[DFT-PBEsol] BaFeO3 in P6_3/mmc: net moment = 0.40 μB/atom; vs expt.: BaFeO3 (cubic perovskite, Pm-3m): saturation moment per atom = 0.7 μB (powder, in a saturating field, magnetisation)
[DFT-PBEsol] Li2O6TiW in P4/m, on the lattice of Li2SnWO6: mean distance to the nearest neighbour = 2.022 Å, mean distance from the Ti site to its 6 nearest neighbours = 1.982 Å
[GFN1-xTB (tight binding)] ordered Ga0.375Al0.625As in P3m1, P3m1 order with 25% unlike pairs: volume = 22.5 Å³/atom
[Tersoff (force field)] alpha-quartz silica: energy relative to the Ima2 structure = -5.32 meV/atom
[vdW-DF-cx] ordered CdTe0.5Se0.5 in Cm: volume = 31.1 Å³/atom
[DFT-PBE] ordered SnS0.5Te0.5 in P4/mmm, at 2 GPa (remark: without LO-TO splitting): top optical phonon = 111 cm-1
[DFT-PBEsol] rocksalt zirconium monoarsenide: volume = 19.8 Å³/atom; vs expt.: ZrAs (P63/mmc): volume = 20.16 Å³/atom (diffraction)
[DFT-PBE] cadmium hafnate in Cm: mean electron mass = 0.34 m_e
[DFT-PBE] trigonal barium disilicide, +3% shear strain between [11-20] and [0001]: lowest optical phonon at the zone centre (negative if imaginary) = 124.9 cm⁻¹
[DFT (r2SCAN)] ordered In0.5Sc0.5N in P3m1, P3m1 order with 12% unlike pairs: energy relative to the P3m1 order with 25% unlike pairs = -12.53 meV/atom
[DFT (LDA)] cubic germanium monosulfide in Fm-3m: volume = 18.7 Å³/atom; vs expt.: GeS (Pnma): volume = 20.48 Å³/atom (diffraction)
[DFT-PBEsol] AlN3Sc2 in P-3m1, P3m1 order with 17% unlike pairs: volume = 10.2 Å³/atom
[PBE+D3] Mg5ZnSe6 in P4/mmm (remark: without LO-TO splitting): top optical phonon = 270 cm-1
[LAK] HfSi4Ta3 in Pm: computed band gap = 0.00 eV
[DFT (LDA)] CoZnS2 in Cm (remark: doubtful: it includes the strain energy of another functional's geometry): energy of formation = -0.52 eV/atom
[DFT (r2SCAN)] CdMnTe2 in P4/mmm (remark: not the ground state; doubtful: it includes the strain energy of another functional's geometry): energy of formation = -0.42 eV/atom
[PBE+D4] GaN, sheet: electron affinity = 3.07 eV
[DFT (LDA)] AsBrFe2 in P3m1, at 4 GPa: density of states at the Fermi level = 1.310 states/eV per atom, mean Fermi velocity = 0.839 10⁵ m/s, largest spin moment on one atom = 1.785 μB
[DFT-PBEsol] AlLi2NiO4 in C2/m: density of states within about 0.2 eV of the Fermi level = 0.256 states/eV per atom, spin polarisation near the Fermi level = 99.85 %, largest spin moment on one atom = 0.739 μB
[SevenNet-0 (machine-learned potential)] MoO6PbSn in P312: volume = 15.1 Å³/atom
[DFT-PBE] C2NbSi in P6_3mc, at 16 GPa: volume = 11.6 Å³/atom
[PBE+D3] MgO3Zn2 in Imm2: computed band gap = 1.52 eV; vs expt.: MgO3Zn2 (alloy, P63mc): band gap = 3.99 eV (film, optical transmission)
[DFT-PBEsol] HfMoSi6Ta in P2, +2.4% biaxial strain in the (100) plane: lattice constant a = 4.739 Å, lattice constant b = 6.724 Å, lattice constant c = 4.888 Å, density = 7.698 g/cm³, mean distance to the nearest neighbour = 2.602 Å, shortest distance from Hf to its first shell of neighbours = 2.682 Å
[DFT-PBEsol] Cd2MgTe3 in Cmc2_1: lowest optical phonon at the zone centre (negative if imaginary) = 25.92 cm⁻¹